First-principles data

Sc2Ge4TaNbO16 [No. 5] / SevenNet-l3i5+D3(BJ) (machine-learned potential) / volume 10.2 Å³/atom
Si4GeC3 [No. 156] / GFN1-xTB (tight binding) / volume 14.4 Å³/atom
CsKH2F4 [No. 97] / RPBE / volume 18.4 Å³/atom
HgZn5Te6 [No. 8] / SevenNet-0 (machine-learned potential) / volume 30.6 Å³/atom
Ni2Pt6GeSi3 [No. 6] / LDA / volume 13.9 Å³/atom
LaCuOSe [P4/nmm] / r2SCAN / volume 18.1 Å³/atom; vs measured: volume = 18.19 Å³/atom (diffraction)
ZrPtS2Se2 [No. 6] / r²SCAN+D3(BJ) / volume 22.0 Å³/atom
η2-AlCu / MACE-MPA-0 (machine-learned potential) / volume 14.0 Å³/atom; vs measured: volume = 14.03 Å³/atom (diffraction)
AuAg [No. 166] / PET-OMat-S (machine-learned potential) / volume 17.9 Å³/atom
Ag4AuBi [C2] / PET-OMat-S (machine-learned potential) / volume 20.0 Å³/atom
ZrSiGeO6 [No. 3] / MACE-MPA-0 (machine-learned potential) / volume 18.7 Å³/atom
Li2LuCl5 [No. 87] / LDA / volume 21.4 Å³/atom
TiO2-II [No. 60] / PBEsol / volume 10.1 Å³/atom; vs measured: TiO2 (P42/mnm): volume = 10.41 Å³/atom (diffraction)
LaLu5ScAlO12 [Cm] / r2SCAN / volume 13.3 Å³/atom
SiO2 [No. 82] / BKS (force field) (remark: doubtful) / volume 15.4 Å³/atom; vs measured: SiO2 (P3221): volume = 12.55 Å³/atom (diffraction)
GeSi3C3Sn [No. 156] / LDA / volume 13.6 Å³/atom
CdNiO2 [No. 156] / LDA / volume 12.7 Å³/atom
ZrTiGe2 [R-3m] / PET-OMAD-S (machine-learned potential) / volume 18.2 Å³/atom
ordered Ge0.5Si0.5O2 [No. 113] / PBE / volume 8.8 Å³/atom
rock-salt AgCl [No. 225] / GFN1-xTB (tight binding) / volume 21.7 Å³/atom; vs measured: volume = 21.33 Å³/atom (diffraction)
WGeSi [No. 107] / PET-MAD-S 1.6 (machine-learned potential) / volume 14.2 Å³/atom
CSi2 [No. 156] / non-SCC DFTB (tight binding) (remark: doubtful: it relaxed to a cell whose proportions differ from the given one's by over 8%) / volume 15.2 Å³/atom
AlInGa2Sb4 [No. 8] / MACE-MPA-0 (machine-learned potential) / volume 31.3 Å³/atom
Li2VCoP2 [No. 115] / PBE / volume 14.1 Å³/atom